Simulation summary

formula  space group  system  method  remark  result  expt.
ordered Sr₂.₅Ca₀.₅AlO₄F  Fmm2  Ho-for-Ca substitution  r2SCAN with HSE06 band edges  further charges may be stable  zero-phonon line for hole capture in charge state 0 5.04 eV; Franck-Condon shift d_FC for capture of a hole by a center of charge 0 1.07 eV; average vibrational quantum for hole capture by a center of charge 0 57 meV; lower limit of the Huang-Rhys parameter for hole capture at q = 0 18.8; classical NMP hole-capture barrier (initial charge state 0) 3.68 eV; photoluminescence peak energy for radiative recombination of a valence-band hole with the defect in charge state 0 3.97 eV  -
ordered In₀.₇₅Al₀.₂₅As  P4̄3m  In vacancy  r2SCAN+rVV10 with HSE06 band edges  -  no. of unpaired electrons for defect charge +3 0.00; no. of unpaired electrons for defect charge +1 0.00; no. of unpaired electrons for defect charge -2 1; no. of unpaired electrons for defect charge -3 0.00  -
ZnAlAsSe  R3m  Mg-for-Al substitution, growth conditions most conducive to defect formation  r2SCAN with HSE06 band edges  -  defect formation energy at the valence band maximum (q = 0) 1.86 eV; defect formation energy at the valence band maximum (q = -1) 1.94 eV  -
BaSr₂As₂  P3̄m1  Ba self-interstitial, growth conditions most conducive to defect formation  r2SCAN+rVV10 with HSE06 band edges  further charges may be stable  E_form (E_F at midgap) 0.87 eV  -
alpha-SnSe  Pnma  (011) surface, ending in Sn over Se, from the bulk band edges  r2SCAN+rVV10  -  E_vac − E_VBM 4.8 eV  SnSe (orthorhombic (GeS-type, Pnma)): ionisation energy 4.92 eV ((100) face, XPS secondary cut-off)
Au(SeO₃)Cl  P1̄  -  r2SCAN+rVV10 with HSE06 band edges  -  p-type pinning level above the valence band edge 1.10 eV; n-type Fermi-level limit below the conduction band edge -0.67 eV  -
Sr₂Zr₃O₈  C2/m  Sr-on-Zr antisite, Wyck. 4h, x/a = 0, y/b = 0.26, z/c = 0.5  r2SCAN with HSE06 band edges  -  (2+/3+) defect level above the top of the valence band 0.48 eV; (2+/3+) defect level below the bottom of the conduction band 5.03 eV; (2−/−) defect level above the top of the valence band 1.66 eV; (2−/−) defect level below the bottom of the conduction band 3.84 eV  -
monoclinic Ba₂BiTaO₆  -  F-for-O substitution, Wyckoff position 8j (0.03, 0.27, 0.31), chemical potential limit giving the lowest defect formation energy  r2SCAN with HSE06 band edges  The perfect crystal gains by a distortion that a defect or a carrier set off in another calculation, so it is probably unstable at 0 K, and these numbers are for the undistorted form  E_form (E_F at midgap) 1.12 eV  -
BaFe₂As₂  I4/mmm  (101) surface, As-terminated, with Fe beneath  r2SCAN  -  workfunction 4.4 eV  BaFe2As2 (122-type iron arsenide, I4/mmm): work function 1.8 eV ((001) face, photoemission spectroscopy)
Cu₂ZnSiTeS₃  Cm  F-for-S substitution, 2a site at (0.86, 0, 0.71)  DD-RSH-CAM  -  (−/+) defect level above the top of the valence band 1.42 eV; (−/+) defect level below the bottom of the conduction band 0.74 eV  -
Sn(SO₃)₂  P2₁/c  H interstitial defect  r2SCAN with HSE06 band edges  -  zero-phonon line for hole capture in charge state -1 2.84 eV; Franck-Condon shift d_FC for capture of a hole by a center of charge -1 1.24 eV; average vibrational quantum for hole capture by a center of charge -1 64 meV; lower limit of the Huang-Rhys parameter for hole capture at q = -1 19.3; classical NMP hole-capture barrier (initial charge state -1) 0.52 eV; photoluminescence peak energy for radiative recombination of a valence-band hole with the defect in charge state -1 1.60 eV  -
SrAl₂Sb₂O₇  R32  Te-for-Sb substitution  HSE06  -  (3−/2−) defect level above the top of the valence band 4.22 eV; (3−/2−) defect level below the bottom of the conduction band 0.16 eV  -